First-principles data

[DFT-HSE06] LiScTe2 (R-3m): theoretical electronic band gap = 1.25 eV
[TASK] Pb2CdS3 (Immm): theoretical electronic band gap = 1.50 eV
[revTPSS] Pd9InSn2 (P-3m1): theoretical electronic band gap = 0.00 eV
[WC] KYS2 (R-3m), -1% (11-20) biaxial strain: theoretical electronic band gap = 2.19 eV; vs experiment: KYS2 (R-3m): optical gap = 4.01 eV (at room temperature, from photoluminescence excitation spectra, on an Eu-doped single crystal)
[DFT (LDA)] hexagonal Ga2S3 (P61), +1% biaxial strain in the (11-20) plane: theoretical electronic band gap = 1.60 eV; vs experiment: unstrained Ga2S3 (α, monoclinic, Cc): optical gap = 3.44 eV
[PBE0] Sr3SeTe2 (P-3m1), fixed Ba3SeTe2 cell: theoretical electronic band gap = 3.40 eV
[B3PW91] CaMg2Al2Se6 (P1): theoretical electronic band gap = 3.24 eV
[DFT-PBEsol] HgAsP (R3m) (remark: doubtful: the gap is so narrow that the bands may be crossed or inverted): theoretical electronic band gap = 0.03 eV
[PBEsol0+SOC] Pb5S2Se3 (R3m): theoretical electronic band gap = 1.83 eV
[r2SCAN+SOC] CdBe3SeTe3 (Amm2): theoretical electronic band gap = 1.99 eV
[DFT-HSE06] Mg3Zr4Al (P4/mmm): theoretical electronic band gap = 0.00 eV
[DFT-HSE06] MoW3 (Immm), +1% (010) biaxial strain: theoretical electronic band gap = 0.00 eV
[DFT-r2SCAN] FeCoNi2 (P4/mmm), -1% (001) biaxial strain: theoretical electronic band gap = 0.00 eV
[DFT-PBEsol] InAlPSb (Pmc21): theoretical electronic band gap = 0.56 eV
[DFT-HSE06] Ba2Mg2Te3Se (Pm): theoretical electronic band gap = 2.19 eV
[PBEsol+SOC] Y2SbO2 (I4/mmm): theoretical electronic band gap = 0.00 eV
[evGW@r2SCAN] gamma-InSe (R3m), +2.25% shear strain between [1-100] and [11-20]: theoretical electronic band gap = 1.53 eV; vs experiment: unstrained InSe (γ, R3m): band gap = 1.25 eV (single crystal, 298 K, PL peak energy, exfoliated multilayer flake about 20 nm thick, photoluminescence)
[DD-RSH-CAM] BaSnWO6 (P312), fixed BaPtWO6 cell: theoretical electronic band gap = 5.60 eV
[DD-r2SCANH] RbNa2P (Fm-3m): theoretical electronic band gap = 2.06 eV
[HSEsol] CoBiSe (Pmn21): theoretical electronic band gap = 0.00 eV
[GW (G0W0@HSE06)] ScGaN2 (R-3m): theoretical electronic band gap = 2.83 eV
[DFT (LDA)] RbYIn2I6 (R3): theoretical electronic band gap = 2.10 eV
[DFT-HSE06] NiO (R-3m), -0.75% uniaxial strain along [11-20] (remark: doubtful: the k-points may have missed a band edge, or a crossing of bands): theoretical electronic band gap = 4.58 eV; vs experiment: unstrained NiO (R-3m): band gap = 4.0 eV (powder, O K-edge x-ray emission and absorption)
[PBEsol+D3] LiSO3F (C2/m), +0.75% biaxial strain in the (001) plane: theoretical electronic band gap = 6.14 eV